Simulation summary

| formula | space group | case | functional | remark | average volume per atom [Å³/atom] | expt. |
|---|---|---|---|---|---|---|
| RuOS | #31 | -1.6% equibiaxial strain in (001) | SevenNet-l3i5 (machine-learned potential) | doubtful: it relaxed to a cell whose proportions differ from the given one's by over 8% | 13.1 | - |
| cubic ScPb2TaO6 | Fm-3m | - | DFT (PBEsol) | - | 13.3 | - |
| PdNi6In5 | Imm2 | - | DFT (PBEsol) | - | 16.3 | - |
| SnSc₂Te₄ | #119 | pressurized to 4 GPa | PET-MAD-S 1.6 (machine-learned potential) | - | 28.9 | - |
| MgZnHgTe₃ | #44 | -1% equibiaxial strain in (001) | DFT (r2SCAN) | - | 32.3 | - |
| Na₂Si₂O₅ (sodium disilicate) | #37 | +0.5% equibiaxial strain in (001) | MACE-MPA-0 (machine-learned potential) | - | 14.3 | unstrained Na2Si2O5 (P21/c): volume = 13.09 Å³/atom (diffraction) |
| rock-salt potassium hydride | - | - | DFT (PBEsol) | - | 22.0 | volume = 23.15 Å³/atom (diffraction) |
| Ti4ZnSnN2 | P-6m2 | - | optB86b-vdW | - | 13.6 | - |
| Cu₂InGaSe₄ | #82 | - | PET-MAD-S 1.6 (machine-learned potential) | - | 23.2 | - |
| MgCoO₂ | #11 | - | PBE+U | - | 9.7 | - |
| TiNi | P4/nmm | at 7.5 GPa | PET-MAD-S 1.6 (machine-learned potential) | - | 12.8 | TiNi (P21/m) at ambient pressure: volume = 13.68 Å³/atom (diffraction) |
| CoRuAl₂ | #123 | uniaxial strain ∥ [001]: +3% | MACE-MPA-0 (machine-learned potential) | - | 12.9 | - |
| Hf4PtZn | C2/m | - | DFT-LDA | - | 18.3 | - |
| Cs2Pb2Cl3I3 | P-4m2 | - | PET-OMAD-S (machine-learned potential) | - | 42.4 | - |
| LaScB₂O₆ | #148 | uniaxial strain ∥ [112̄0]: -1.5% | DFT (PBEsol) | - | 11.7 | - |
| ordered W₀.₇₅Mo₀.₂₅O₃ | #25 | uniaxial strain ∥ [010]: -3% | DFT (PBEsol) | - | 13.8 | - |
| BaSnN₂C₂S₂Cl₂ | #6 | +0.8% equibiaxial strain in (001) | PET-OMat-S (machine-learned potential) | - | 23.7 | - |
| Nb₂CN | #74 | - | DFT (r2SCAN) | - | 11.0 | - |
| BaZrS₃ (barium zirconium sulfide) | #194 | - | MACE-MPA-0 (machine-learned potential) | - | 26.5 | - |
| HgSnSeTe | #46 | - | TPSS | - | 27.6 | - |
| AuBiF₄ | #65 | - | PBE+D3(BJ) | - | 19.5 | - |
| ordered MgSe₀.₇₅S₀.₂₅ | #221 | - | DFT-LDA | - | 19.5 | - |
| TaW₂MoN₄ | #164 | -0.8% equibiaxial strain in (0001) | DFT (r2SCAN) | - | 10.1 | - |
| YTaO₄ (yttrium tantalate) | #4 | - | DFT (PBEsol) | - | 11.7 | YTaO4 (P2/c): volume = 12.21 Å³/atom (diffraction) |
| AlB₂N₃ | #36 | - | DFT (PBE) | - | 7.3 | - |
| BiTe (bismuth monotelluride) | #164 | -0.8% equibiaxial strain in (0001) | GFN1-xTB (tight binding) | - | 30.8 | unstrained BiTe (P-3m1): volume = 33.89 Å³/atom (diffraction) |
| AgO₄I | #121 | +1% equibiaxial strain in (001) | PBE+D3(BJ) | - | 16.2 | unstrained AgO4I (I41/a): volume = 14.51 Å³/atom (diffraction) |
| Ga2Ge2O7 | C2/c | - | DFT (PBE) | - | 12.6 | - |
| tetragonal lanthanum oxychloride | - | +4.5% equibiaxial strain in (100) | PET-OMAD-S (machine-learned potential) | - | 19.9 | unstrained LaOCl (P4/nmm): volume = 19.46 Å³/atom (diffraction) |
| Ta₂O₅ (tantala) | #59 | uniaxial strain ∥ [001]: -3% | DFT (PBEsol) | - | 13.5 | unstrained Ta2O5 (Pmmm): volume = 12.73 Å³/atom (diffraction) |
| Pd₃Au₃Sn₂ | #166 | - | MACE-MPA-0 (machine-learned potential) | - | 18.4 | - |
| Hf₃P₂S₃ | #189 | - | DFT (PBE) | - | 19.4 | - |